PET-OMat-S+D3(BJ) (machine-learned potential) predicts that Ga$_5$In$_2$As$_7$ (R3m) has a volume of 24.5 Å³/atom.
PBEsol predicts that MoP (P63/mmc) (-1% biaxial strain in the (0001) plane) has a volume of 14.0 Å³/atom. When unstrained MoP (P-6m2) is measured, the volume is 14.35 Å³/atom (diffraction).
MACE-MPA-0 (machine-learned potential) gives Mn$_3$Fe$_7$ (P3m1) a volume of 10.4 Å³/atom.
r2SCAN gives AlPt$_5$Ge (P4/mmm) a volume of 15.5 Å³/atom.
MACE-MPA-0 (machine-learned potential) gives CuCoFe$_2$B$_4$ (Imm2) (uniaxial strain ε = -2.4% along [100]) a volume of 7.8 Å³/atom.
r2SCAN predicts that Bi$_2$NiCoCe (P4/nmm) (remark: doubtful) has a volume of 21.5 Å³/atom.
PBEsol gives Cd$_2$MgTe$_3$ (Cm) (ordered, space group Cm) a volume of 33.7 Å³/atom.
HSE06 gives ordered Sn$_{0.75}$Ge$_{0.25}$O$_2$ (Immm) (-0.8% isotropic strain within the (001) plane) a volume of 11.2 Å³/atom.
vdW-DF3-opt1 predicts that Sn$_2$TaS$_2$Se$_4$ (Cm) has a volume of 24.8 Å³/atom.
PBEsol gives InAgAuNi (F$\bar{4}$3m) a volume of 16.0 Å³/atom.
OFR2 predicts that AgPd$_4$La (F$\bar{4}$3m) has a volume of 17.9 Å³/atom.
r2SCAN gives In$_{12}$C$_2$P$_3$N (P1) (-1.2% isotropic strain within the (001) plane) a volume of 20.4 Å³/atom.